Task: estimate the rev-vdW-DF2 result for SnGe3Se3Te (Pm) (under uniaxial strain of +0.75% in the [010] direction).
Answer: volume 25.8 Å³/atom

Task: estimate the GGA-PBE result for diamond-cubic Ge.
Answer: volume 24.0 Å³/atom
Measurements on it find a volume of 22.63 Å³/atom (298 K, diffraction).

Q: What does r²SCAN+rVV10 give for NbZr3O8 (R-3m) (at 2.5 GPa)?
A: The volume is 10.6 Å³/atom.

Q: What does LAK give for MgZnAsCl (P3m1) (at p = 4.5 GPa)?
A: The volume is 22.2 Å³/atom.

Q: What does PET-OMat-S (machine-learned potential) give for W3MoO12 (I4mm) (under uniaxial strain of -0.8% in the [001] direction)?
A: The volume is 14.2 Å³/atom.

Q: What does GGA-PBE give for ZnGeSi2P4 (I-4)?
A: The volume is 20.1 Å³/atom.

Task: estimate the PET-OMAD-S (machine-learned potential) result for PbGe (P63mc) (at 4.5 GPa).
Answer: volume 28.9 Å³/atom

Q: What does GGA-PBEsol give for NdAu2Si2 (I4/mmm) (remark: not the ground state)?
A: The volume is 18.5 Å³/atom.
As measured, it has a volume of 18.63 Å³/atom (diffraction).

Q: What does r²SCAN give for InB3N2As2 (R3m) (at p = 12 GPa)?
A: The volume is 11.6 Å³/atom.

Q: What does CHGNet 0.3.0 (machine-learned potential) give for Fe6SnAs (P-6m2) ((0001) in-plane biaxial strain of -2%)?
A: The volume is 12.7 Å³/atom.

Q: What does PET-OMAD-S+D3(BJ) (machine-learned potential) give for SnNCl (P3m1) (-3% uniaxial strain along [1-100])?
A: The volume is 17.3 Å³/atom.

Task: estimate the r²SCAN result for Ru4SbP (P4mm).
Answer: volume 15.3 Å³/atom